Simulation summary

Crystal, Space group, Functional, Remark, Result, observed
LiI, "P6₃mc, No. 186", r2SCAN meta-GGA, without LO-TO splitting, highest zone-center phonon frequency 301 cm⁻¹, "LiI (Fm-3m): highest zone-centre phonon = 144 cm⁻¹ (film, far-infrared transmission)"
YSe₂, "P4/nmm, No. 129", r2SCAN meta-GGA, -, density 5.95 g/cm³; energy above competing phases 43 meV/atom; cohesive energy 4.85 eV/atom; states at Fermi level 0.13 per eV per atom, -
InS, "R3m, No. 160", r2SCAN+rVV10, -, calculated Kane energy of the transition across the least direct gap 2.75 eV; calculated height of the onset of absorption above the band gap 0.15 eV, -
ScCr₂Ga, "I4/mmm, No. 139", r2SCAN+rVV10, -, calculated band gap 0.31 eV, -
ZrI₂, "P6₃/mmc, No. 194", HSE06+D3, without LO-TO splitting, highest zone-center phonon frequency 250 cm⁻¹, -
Na₂LiGa₃I₁₂, "I4̄, No. 82", G0W0 with spin-orbit coupling, -, calculated band gap 4.71 eV, -
ZnAlSbSe, "Pmn2₁, No. 31", DD-RSH-CAM with spin-orbit coupling, -, calculated band gap 1.77 eV, -
double perovskite Sr₂AlSbO₆, -, r2SCAN meta-GGA, -, density 5.94 g/cm³; energy above competing phases -41 meV/atom; cohesive energy 5.46 eV/atom, -